DFT results

1. cubic Y2O3 in Ia-3, -3% biaxial strain in the (001) plane: PET-OMAD-S (machine-learned potential) atomic volume 14.2 Å³ per atom; vs expt.: unstrained Y2O3 (Ia-3): volume = 14.89 Å³/atom (diffraction)
2. Mg₂SbTe₂ in P6₃/mmc: PBE+D3(BJ) (remark: doubtful) DOS near E_F (about ±0.2 eV) 0.829 states/eV per atom
3. ordered Hg₀.₅Zn₀.₅S₀.₅Te₀.₅ in R3m: MACE-MPA-0 (machine-learned potential) elastic modulus C44 12.05 GPa, Poisson's ratio ν_H in the Hill approximation 0.355, longitudinal wave speed c_L in a polycrystal 2.925 km/s, polycrystalline transverse sound velocity 1.389 km/s, Debye temperature from elastic wave velocities 152.7 K
4. VFeN₂ (vanadium iron nitride) in P4̄m2, uniaxial strain ε = -3% along [100]: MACE-MPA-0 (machine-learned potential) strain energy 3.904 meV per atom, longitudinal stress in uniaxial tension (+) or compression (−) -4.255 GPa
5. Co₃PtSi₈ (cobalt platinum silicide) in Pmmm: DFT (PBEsol) calculated band gap 0.00 eV
6. RhPtAl₂ intermetallic in P4/mmm: DFT (PBE) ρ 10.33 g/cm³, average nearest-neighbor distance ⟨d_NN⟩ 2.632 angstrom, unit-cell parameter a 3.122 angstrom, cell length c 5.803 angstrom, mean bond length between the Pt site and its 8 nearest neighbours 2.662 angstrom
7. manganese telluride (MnTe) in P6₃/mmc, +3.6% isotropic strain within the (0001) plane: SevenNet-0 (machine-learned potential) strain energy 13.26 meV per atom, average in-plane normal stress (+ tensile, − compressive) 2.492 GPa
8. Fe₆CoNi intermetallic in P4/mmm: EAM (force field) shear modulus (VRH average) 69.35 GPa, E_Hill 183.1 GPa, elastic modulus C11 300.1 GPa, elastic modulus C12 63.67 GPa, elastic modulus C13 147.9 GPa, elastic modulus C33 206.1 GPa
9. ordered Mg₀.₅Cd₀.₅S₀.₅Se₀.₅ in P3m1, uniaxial strain ε = +2.4% along [112̄0]: DFT (PBEsol) atomic volume 25.5 Å³ per atom
10. ordered Mg₀.₅Cd₀.₂₅Zn₀.₂₅O in P3m1, +3.6% biaxial strain parallel to (112̄0), zero out-of-plane strain: DFT (PBE) calculated band gap 0.72 eV
11. HfZr2TiO8 in Cm, +2.25% uniaxial strain along [100]: DFT (PBE) atomic volume 13.8 Å³ per atom
12. C40 tantalum digermanide, -4.5% biaxial strain parallel to (101̄0), zero out-of-plane strain: r2SCAN meta-GGA average nearest-neighbor distance ⟨d_NN⟩ 2.552 angstrom, minimum first-shell distance around Ta 2.566 angstrom, distance from tantalum to the furthest atom in its first coordination sphere 2.912 angstrom
13. In₃Cu₅O₄ (indium copper oxide) in C2, +2% isotropic strain within the (001) plane: r2SCAN meta-GGA strain energy 1.127 meV per atom, average in-plane normal stress (+ tensile, − compressive) 0.596 GPa
14. aluminum nitride (AlN), pressure: 3 GPa: MEAM (force field) atomic volume 10.3 Å³ per atom; vs expt.: AlN (P63mc) at ambient pressure: volume = 10.43 Å³/atom (diffraction)
15. antimony selenobromide (SbSeBr) in Pnma: PBE+D3(BJ) wavenumber of the lowest-lying optical phonon at the Brillouin zone centre (negative if imaginary) 24.96 cm^-1
16. BiSb₃S₃Te₃ in R3m: PBE+D3(BJ) ΔE_f -0.22 eV atom⁻¹
17. WSeTe, ultrathin sheet: DFT-LDA calculated band gap 1.34 eV
18. Hf3ZrTiN5 in Imm2, +1.5% biaxial strain in the (001) plane: DFT (PBE) atomic volume 11.6 Å³ per atom
19. LiPtIn₂ intermetallic in Fm3̄m: LDA+SOC calculated band gap 0.00 eV
20. Cu₃Au₃Sn₂ intermetallic in P6̄m2, +1.6% biaxial strain parallel to (101̄0), zero out-of-plane strain: DFT (PBEsol) average nearest-neighbor distance ⟨d_NN⟩ 2.755 angstrom, distance from gold to the furthest atom in its first coordination sphere 3.254 angstrom
21. Pt₂Ge₃ (platinum germanide) in Pnma, uniaxial strain ε = +2.4% along [001]: DFT (PBEsol) atomic volume 17.4 Å³ per atom
22. TiHfCN in R3̄m, uniaxial strain ε = -2% along [112̄0]: DFT (PBEsol) atomic volume 10.6 Å³ per atom
23. ordered InSb₀.₇₅P₀.₂₅ in P4̄3m: AM05 (remark: without LO-TO splitting) highest optical phonon frequency at Γ 272 cm^-1
24. Si₈C₇Ge in Pm, -1% isotropic strain within the (001) plane: PET-OMAD-S (machine-learned potential) strain energy 3.139 meV per atom, average in-plane normal stress (+ tensile, − compressive) -4.575 GPa
25. Ti₂PtNiSi₄ (titanium platinum nickel silicide) in Pm: DFT (PBE) first-shell ⟨d⟩ at the Ti site 2.726 angstrom
26. cesium telluride (Cs₂Te) in Pnma: MACE-MPA-0 (machine-learned potential) atomic volume 53.6 Å³ per atom
27. AuGaSe₂ (gold gallium selenide) in P3m1: DFT (PBEsol) DOS near E_F (about ±0.2 eV) 0.306 states/eV per atom
28. V₆GaAl₅ intermetallic in C2/m: DFT (PBEsol) ρ 5.127 g/cm³, average nearest-neighbor distance ⟨d_NN⟩ 2.624 angstrom, unit-cell parameter a 7.022 angstrom, lattice constant b 8.037 angstrom, cell length c 6.115 angstrom, β angle of the conventional unit cell 106.7 °
29. Y₃Sc₂InSb₆ (yttrium scandium indium antimonide) in P3m1: HSE06 hybrid DFT calculated band gap 0.00 eV
30. CrNbTe₂O₁₀ in P4: DFT (PBEsol) DOS near E_F (about ±0.4 eV) 0.182 states/eV per atom
31. LaCuO₃ (lanthanum copper oxide) in Pm3̄m, initially P4/mmm: DFT-LDA ΔE_f -2.28 eV atom⁻¹
32. Na₂Mn₃VO₈ (sodium manganese vanadium oxide) in R3̄m: DFT (PBEsol) ΔE_f -1.87 eV atom⁻¹